Ni2GaO4 (Fd-3m) | r2SCAN | shear modulus: 53 GPa | tensile modulus: 146 GPa
bismuthinite (bismuth sulfide) | G0W0@r²SCAN | calculated Eg^QP (G₀W₀): 1.97 eV [observed: band gap = 1.3 eV (298 K)]
GdCoGa2 (Cmcm) | r2SCAN | mean atomic volume: 17.4 Å3/atom
wurtzite-derived beryllium silicon nitride, (110) surface plane | r2SCAN (remark: may be polar) | surface energy: 2.73 J/m2
Cd2ZnS3 (Imm2), (100) surface plane | r²SCAN+rVV10 | surface energy: 0.59 J/m2
Sm2GaGe (P21/m) | r2SCAN | mean atomic volume: 24.6 Å3/atom
Bi8In7AlO24 (P1) | r²SCANh | calculated band gap Eg: 4.14 eV
moganite (silica), start: r²SCAN | G0W0@r²SCAN | minimum direct gap from r²SCAN-based G₀W₀: 9.93 eV | lowest direct bandgap relative to the fundamental bandgap (one-shot GW from r2SCAN): 0.19 eV [observed: SiO2 (P42/mnm): optical gap = 8.75 eV (single crystal, 290 K, optical absorption threshold)]
Y31NbAg32 (Im-3m) | LDA (remark: the magnetic order is undecided) | highest magnetic moment on any atom: 1.30 μ_B | spontaneous magnetization: 0.02 T | abs((N_↑ − N_↓)/(N_↑ + N_↓)) at EF: 3 % | lowest energy among non-FM spin configurations, referenced to FM: 1 meV per magnetic atom
Li2CdGeO4 (Pmn21), (010) surface plane | r²SCAN+rVV10 | electron affinity χ from a semilocal functional: 3.53 eV | ionisation potential from a semi-local functional: 6.59 eV
BaSn(AsO4)2 (C2/m) | HSE06 | calculated Eg^dir: 4.94 eV
HfZn2Al (P4/mmm), (212) surface | PBEsol | surface energy: 2.06 J/m2
La2Zn5Al (Amm2) | r²SCAN+rVV10 | density ρ: 6.52 g/cm³ | decomposition energy ΔEd (compound minus competing phases): 25 meV per atom | cohesion energy: 2.97 eV atom⁻¹ | total DOS at the Fermi energy: 0.45 per eV per atom
RuMo17N36 (Cm) | r2SCAN | mean atomic volume: 9.5 Å3/atom
Zr3Ti2Ge3 (P63/mcm) | r2SCAN | calculated band gap Eg: 0.00 eV
alpha-Y2TiO5, gap: HSE06, wavelength: 589, thickness: 500 | r2SCAN | calculated Kane energy at the minimum direct band gap: 0.78 eV